NiSnSb in F-43m, No. 216 by DFT (PBEsol) → density of states within about 0.2 eV of the Fermi energy 0.625 states/eV per atom, average electron speed at the Fermi level 6.672 10⁵ m/s, second-order elastic constant C11 151.7 GPa, second-order elastic constant C12 65.48 GPa, second-order elastic constant C44 -6.58 GPa
LiSiNO in R3m, No. 160 by DFT (PBEsol) → average volume per atom 9.5 A^3/atom
CaLaPd in Cmcm, No. 63 by DFT (PBEsol) → lowest zone-center optical phonon frequency (negative if imaginary) 49.16 cm^-1
beta-SrBr₂ by rVV10 (remark: without LO-TO splitting) → ω_max(Γ) 116 cm^-1
Cd₂SrWO₆ in C2/m, No. 12 by DFT (r2SCAN) (remark: without LO-TO splitting) → ω_max(Γ) 809 cm^-1
La₃Al in Pm-3m, No. 221 by DFT (LDA) (remark: doubtful) → average electron speed at the Fermi level 3.323 10⁵ m/s
Nb2WSi6 in C222 by DFT (PBEsol) → θD from the mean sound velocity 635.7 K
Ti₆Ga₂N in P-3m1, No. 164 by DFT (PBEsol) → density of states within about 0.2 eV of the Fermi energy 1.062 states/eV per atom, second-order elastic constant C11 199.6 GPa, second-order elastic constant C12 138.7 GPa, second-order elastic constant C13 80.47 GPa, second-order elastic constant C33 279.9 GPa, second-order elastic constant C44 48.89 GPa
NaTlCaS₂ in C2/m, No. 12 by DFT (PBEsol) → average volume per atom 25.0 A^3/atom
LiAg₃ in Pm-3m, No. 221 by DFT (r2SCAN) → E_f -0.11 eV/atom
RbCdYF₆ in P312, No. 149 by DFT (LDA) → average volume per atom 18.5 A^3/atom
alpha-Bi₂SeO₅ in Aem2, No. 39, +1.6% uniaxial strain along [001], other dimensions held by PBEsol+D3(BJ) → calculated band gap 2.86 eV
CdZn₅S₄Te₂ in Cm, No. 8 by PET-MAD-S 1.6 (machine-learned potential) → bulk elastic modulus 61 GPa
RbK3Na4S4 in I4mm by DFT (r2SCAN) (remark: doubtful) → harmonic average of the effective mass of holes over crystal directions 1.567 m₀
Pt2Au in Immm by DFT (PBEsol) → average volume per atom 15.7 A^3/atom
SnCuGe in F-43m, No. 216 by AM05 → Voigt–Reuss–Hill shear modulus 11.42 GPa, polycrystalline Young's modulus (Hill) 32.85 GPa, second-order elastic constant C11 127.3 GPa, second-order elastic constant C12 70.31 GPa, second-order elastic constant C44 5.51 GPa, Poisson's ratio νH in the Hill approximation 0.439
Mn2CoAl in F-43m, +0.5% uniaxial strain along [001] by mBJ → net spin moment 1.97 μB per atom [observed: Mn2CoAl (F-43m): net moment 0.482 μB/atom (on a polycrystal)]
Sr₂CuSi in R3m, No. 160 by hybrid DFT (HSE06) (remark: without LO-TO splitting) → ω_max(Γ) 247 cm^-1
OsPt₅ in Cmmm, No. 65 by SOGGA11 → average volume per atom 15.0 A^3/atom
HfO₂ in Pca2₁, No. 29, -3% uniaxial strain along [010] by DFT (PBEsol) → strain energy per atom 10.07 meV atom⁻¹, uniaxial stress (tension positive) -9.356 GPa
BeZn₄S₅ in I-4m2, No. 119, +2.4% biaxial strain in the (001) plane by hybrid DFT (HSE06) → average volume per atom 19.1 A^3/atom
TaTi₃Si₄ in Pm, No. 6 by hybrid DFT (HSE06) → density of states within about 0.2 eV of the Fermi energy 0.373 states/eV per atom
MgHfSiO₅ in Cc, No. 9 by vdW-DF-C09 → calculated smallest direct gap 4.359 eV
NbN in Pm-3m, No. 221 by hybrid DFT (HSE06) → density of states within about 0.4 eV of the Fermi energy 0.592 states/eV per atom
MnNiCu₂ in I4/mmm, No. 139 by HISS → density of states within about 0.2 eV of the Fermi energy 0.205 states/eV per atom, spin polarization ratio near the Fermi energy 2.06 %, maximum atom-resolved spin moment 4.287 Bohr magnetons
SrSnSO₆ in P312, No. 149 by vdW-DF2 → bulk elastic modulus 96 GPa
TiPdCuGa in F-43m by hybrid DFT (HSE06) → bulk elastic modulus 158 GPa
Na₂ZrBr₆ in Fm-3m, No. 225 by rev-vdW-DF2 → E_f -1.70 eV/atom
NbNi₂ in Immm, No. 71, +2.4% biaxial strain in the (001) plane by r²SCAN+rVV10 → average volume per atom 13.1 A^3/atom
CdYSn₂ in P4/mmm, No. 123 by DFT (PBEsol) → bulk elastic modulus 67 GPa
Al4P3As in P-4m2 by PET-OMat-S (machine-learned potential) → average volume per atom 21.5 A^3/atom
RbSrRhF6 in P312 by HISS → calculated band gap 5.85 eV